{"compound": "lithium gadolinium molybdate (LiGdMo₂O₈)", "space_group": "P2/c", "method": "r²SCAN+U", "remark": "without LO-TO splitting", "highest phonon wavenumber at q = 0 (without LO–TO splitting) [cm-1]": 931}
{"compound": "Bi₂Te₄O₁₁", "space_group": "C2/c", "method": "r²SCANh", "remark": "without LO-TO splitting", "highest phonon wavenumber at q = 0 (without LO–TO splitting) [cm-1]": 790}
{"compound": "Mn2TiO4", "space_group": "Imma", "method": "r²SCAN+U", "remark": "without LO-TO splitting", "highest phonon wavenumber at q = 0 (without LO–TO splitting) [cm-1]": 654}
{"compound": "RaLu2O4", "space_group": "Cmcm", "method": "PBE0", "remark": "without LO-TO splitting", "highest phonon wavenumber at q = 0 (without LO–TO splitting) [cm-1]": 585}
{"compound": "HgCu₂SiTe₃S", "space_group": "Cm", "method": "r²SCAN+rVV10", "remark": "without LO-TO splitting", "highest phonon wavenumber at q = 0 (without LO–TO splitting) [cm-1]": 453}
{"compound": "CuPt-type In₀.₅Ga₀.₅P", "method": "HSE06+D3", "remark": "without LO-TO splitting", "highest phonon wavenumber at q = 0 (without LO–TO splitting) [cm-1]": 379, "experimental value": "In0.5Ga0.5P (alloy, F-43m): highest zone-centre phonon 372 cm⁻¹ (infrared transmission)"}
{"compound": "pyrochlore yttrium pyrogermanate", "method": "r²SCAN+U", "remark": "without LO-TO splitting", "highest phonon wavenumber at q = 0 (without LO–TO splitting) [cm-1]": 753}
{"compound": "Ti₄Ca₃BaO₁₂", "space_group": "I4mm", "method": "r²SCANh", "remark": "without LO-TO splitting", "highest phonon wavenumber at q = 0 (without LO–TO splitting) [cm-1]": 836}
{"compound": "HfCu₂Ca₂S₅", "space_group": "C2/m", "method": "PBE0", "remark": "without LO-TO splitting", "highest phonon wavenumber at q = 0 (without LO–TO splitting) [cm-1]": 332}
{"compound": "α-AgGaO2", "space_group": "R-3m", "method": "r²SCANh", "remark": "without LO-TO splitting", "highest phonon wavenumber at q = 0 (without LO–TO splitting) [cm-1]": 685, "experimental value": "highest zone-centre phonon 674 cm⁻¹ (3-layer polytype, powder, Raman)"}
{"compound": "BeGeAs2", "space_group": "I-42d", "method": "HSE06", "remark": "without LO-TO splitting", "highest phonon wavenumber at q = 0 (without LO–TO splitting) [cm-1]": 554}
{"compound": "MgBa₃Sb₂O₉", "space_group": "P6₃/mmc", "method": "r²SCANh", "remark": "without LO-TO splitting", "highest phonon wavenumber at q = 0 (without LO–TO splitting) [cm-1]": 783}